First-principles data

r2SCAN gives orthorhombic ordered Sr$_{0.4}$Ca$_{0.6}$ in Fdd2 a V/N of 48.5 Å3/atom.
r2SCAN predicts that Ti3Cu3C in Fd-3m has a V/N of 12.7 Å3/atom.
r2SCAN predicts that tetragonal CrPd$_{6}$Au in P4/mmm has a V/N of 15.1 Å3/atom.
r2SCAN gives hexagonal Rb$_{3}$Co$_{2}$H$_{9}$ in P6$_{3}$/mmc a V/N of 14.9 Å3/atom.
In the lab, SrCaSiO4 (Pna21) shows a volume of 13.21 Å³/atom (diffraction). r2SCAN gives monoclinic SrCaSiO$_{4}$ in P2$_{1}$/m a V/N of 13.9 Å3/atom.
r2SCAN+U predicts that orthorhombic CuCoF$_{5}$ in Immm has a V/N of 13.0 Å3/atom.
r2SCAN+rVV10 predicts that rhombohedral IrTe$_{6}$I$_{3}$ in R$\bar{3}$c has a V/N of 34.4 Å3/atom.
r2SCAN+rVV10 gives tetragonal Sr$_{8}$As$_{5}$Br in I$\bar{4}$ a V/N of 30.1 Å3/atom.
r2SCAN+rVV10 gives monoclinic HgGa$_{2}$Se$_{2}$S$_{2}$ in C2 a V/N of 23.9 Å3/atom.
r2SCAN+U predicts that monoclinic Cu$_{2}$NiF$_{6}$ in C2/m has a V/N of 11.2 Å3/atom.
r2SCAN predicts that hexagonal TaRhIr in P6$_{3}$/mmc has a V/N of 15.2 Å3/atom.
r2SCAN predicts that orthorhombic SrRu$_{2}$Sn$_{3}$ in Cmcm has a V/N of 22.3 Å3/atom.
r2SCAN+rVV10 predicts that Fr2Co3S4 in Ibam has a V/N of 24.7 Å3/atom.
r2SCAN+U predicts that triclinic AgMn(PO$_{4}$)$_{2}$ in P$\bar{1}$ has a V/N of 12.6 Å3/atom.
r2SCAN predicts that rhombohedral Rh$_{3}$Cu$_{5}$ in R$\bar{3}$m has a V/N of 12.6 Å3/atom.
r2SCAN gives Sr3Ag3Zn8 in Immm a V/N of 20.5 Å3/atom.
r2SCAN gives Ba2RhZrO6 in Fm-3m a V/N of 13.7 Å3/atom.
r2SCAN gives Ca3Ni6PtB2 in R-3m a V/N of 13.6 Å3/atom.
r2SCAN predicts that NiZnAl4 in I41/amd has a V/N of 16.0 Å3/atom.
r2SCAN+rVV10 predicts that triclinic C$_{16}$H$_{36}$I$_{8}$N$_{4}$O$_{4}$Pb$_{3}$ in P$\bar{1}$ has a V/N of 13.9 Å3/atom.
r2SCAN gives Sr2EuTaO6 in R-3 a V/N of 14.5 Å3/atom.
r2SCAN predicts that Rh2CoGa in P4/mmm has a V/N of 13.3 Å3/atom.
r2SCAN+rVV10 predicts that Ba6Bi2SbP in P21/c has a V/N of 45.9 Å3/atom.
r2SCAN+U gives tetragonal NaCa$_{2}$PuF$_{8}$ in I4/mmm a V/N of 13.9 Å3/atom.